Calculated properties

formula & space group & case & experimental value & functional & remark & result \\
\hline
alpha-tin monoselenide & - & atomically thin sheet, 1-layer-thick film & SnSe (orthorhombic (GeS-type, Pnma)): electron affinity = 4.03 eV ((100) face, photoemission plus optical absorption) & PBE & - & electron affinity χ 3.41 eV \\
rutile magnesium fluoride(100) surface & - & 7.0-Å-thick slab & - & HSE06@PBE & - & electron affinity χ 2.75 eV \\
tetragonal ordered Zr$_{0.5}$Ti$_{0.5}$N & P4/mmm, tetragonal & oxygen-for-nitrogen substitution (next to 4 Ti and 2 Zr), dopant: O, 6.25% & - & LDA & - & electronic DOS in a window of about ±0.4 eV centered on the Fermi energy 0.402 states/eV per atom \\
rhombohedral ordered GaP$_{0.4}$As$_{0.6}$ & R3m, rhombohedral & - & - & PBE & doubtful: it includes the strain energy of another functional's geometry & ΔE$_{f}$ -0.37 eV atom⁻¹ \\
tungsten telluride (WTe$_{2}$) & - & atomically thin sheet & - & PBEsol & - & VBM depth below vacuum 4.76 eV \\
orthorhombic CoNi$_{2}$Si$_{6}$(001) surface & Immm, orthorhombic & 17.0-Å-thick slab & - & PBEsol & - & electronic DOS in a window of about ±0.2 eV centered on the Fermi energy 0.161 states/eV per atom \\
hexagonal tungsten mononitride (WN) & P6$_{3}$mc, hexagonal & - & WN (P-6m2): volume = 10.23 Å³/atom (diffraction) & PET-OMAD-S (machine-learned potential) & - & average volume per atom 11.5 Å^3/atom \\
monoclinic ordered PtGe$_{0.5}$Si$_{0.5}$ & Pm, monoclinic & - & - & PBEsol & - & electronic DOS in a window of about ±0.4 eV centered on the Fermi energy 0.273 states/eV per atom \\